Computed values

| Crystal | Symmetry | Case | Theory | Mean atomic volume [A^3/atom] | measured |
|---|---|---|---|---|---|
| TaGe2 | Pnma | +1% uniaxial strain along [100] | GGA-PBEsol | 16.7 | unstrained TaGe2 (P6222): volume = 15.79 Å³/atom (diffraction) |